We ran SevenNet-0 (machine-learned potential) on TiGe (space group Pnma) and found that its mean atomic volume is 16.1 Å³ per atom.
When SmNi2P2 (space group Fmmm) (+2% biaxial strain in the (001) plane) is calculated with SevenNet-l3i5 (machine-learned potential), the mean atomic volume is 14.8 Å³ per atom.
We ran PBEsol on K2GaAlO4 (space group I-4) and found that its mean atomic volume is 14.7 Å³ per atom.
When Zr₃CuAl₃Si₂ (space group P-62m) is calculated with r²SCAN, the mean atomic volume is 16.6 Å³ per atom.
We ran rVV10 on TeOF2 (space group Pca21) and found that its mean atomic volume is 16.2 Å³ per atom. Measurements on TeOF2 (P21) find a volume of 15.07 Å³/atom (diffraction).
When YSH (space group P63/mmc) (-1% biaxial strain in the (11-20) plane) is calculated with SCAN0, the mean atomic volume is 14.8 Å³ per atom.
When ordered MgSe₀.₄Te₀.₆ (space group I-4m2) is calculated with r²SCAN, the mean atomic volume is 30.6 Å³ per atom.
We ran PET-OMat-S+D3(BJ) (machine-learned potential) on OF2 (space group I41/amd) and found that its mean atomic volume is 16.7 Å³ per atom.
When ordered Ga₀.₅Al₀.₅P₀.₇₅As₀.₂₅ (space group Fmm2) is calculated with PBEsol, the mean atomic volume is 20.9 Å³ per atom.
We ran HISS on V₅Ni (space group P2/m) (+0.5% biaxial strain in the (001) plane) and found that its mean atomic volume is 12.5 Å³ per atom.
When As₃P (space group P-1) is calculated with rVV10, the mean atomic volume is 23.7 Å³ per atom.
When Nb₄Ni (space group Fmmm) (at 12 GPa) is calculated with LDA, the mean atomic volume is 15.0 Å³ per atom.
When GeSn (space group P-6m2) is calculated with PET-OMat-S (machine-learned potential), the mean atomic volume is 30.0 Å³ per atom.
We ran N12 on ordered Zr₀.₅Ti₀.₅B₂ (space group P6/mmm) (1 + 1 superlattice) and found that its mean atomic volume is 9.2 Å³ per atom.
When ordered Hg₀.₇₅Cd₀.₂₅S₀.₅Se₀.₅ (space group Cmm2) is calculated with PET-OMAD-S (machine-learned potential), the mean atomic volume is 26.9 Å³ per atom.
When InAl3N3Sb (space group Pm) is calculated with HSE06, the mean atomic volume is 16.1 Å³ per atom.
We ran PBEsol on CaFe₂SiP (space group I4mm) and found that its mean atomic volume is 14.2 Å³ per atom.
When Ba₃CaAu (space group Pm-3m) is calculated with rSCAN, the mean atomic volume is 54.9 Å³ per atom.
When GeS₂ (space group Pna2₁) is calculated with r²SCAN, the mean atomic volume is 24.0 Å³ per atom. Experiment gives GeS2 (I-42d) a volume of 22.88 Å³/atom (diffraction).
We ran LAK on Nb₂CSb (space group R-3m) and found that its mean atomic volume is 16.9 Å³ per atom.
We ran PET-MAD-S 1.6 (machine-learned potential) on InB3As4 (space group P-4m2) and found that its mean atomic volume is 16.7 Å³ per atom.
We ran PBEsol on TiAl₃N₄ (space group Pm-3m) and found that its mean atomic volume is 8.7 Å³ per atom.
We ran MACE-MPA-0 (machine-learned potential) on Hf₃RuN₄ (space group Cmmm) and found that its mean atomic volume is 11.3 Å³ per atom.
When InGa2N3 (space group P3m1) is calculated with HSE06, the mean atomic volume is 12.7 Å³ per atom.
When Y3TaS7 (space group Cmcm) is calculated with r²SCAN, the mean atomic volume is 23.2 Å³ per atom.
We ran r²SCAN on ZnSiN2 (space group R-3m) and found that its mean atomic volume is 8.5 Å³ per atom.
When β-Nb2C (space group P-31m) is calculated with PET-OMat-S (machine-learned potential), the mean atomic volume is 14.3 Å³ per atom.
When Ag₂CuAuGa₈ (space group I4/mmm) is calculated with HSE06, the mean atomic volume is 18.7 Å³ per atom.
We ran PBEsol on HgHfI6 (space group R-3) and found that its mean atomic volume is 36.4 Å³ per atom.
We ran r²SCAN on Ga2AlN3 (space group P63mc) and found that its mean atomic volume is 11.1 Å³ per atom.
When B11 TiAg (space group P4/nmm) is calculated with HISS, the mean atomic volume is 17.2 Å³ per atom. Measurements on TiAg (P4/mmm) find a volume of 17.17 Å³/atom (diffraction).
When RaCd₂Sb₂ (space group P-3m1) (at 2 GPa) is calculated with HISS+SOC, the mean atomic volume is 32.2 Å³ per atom.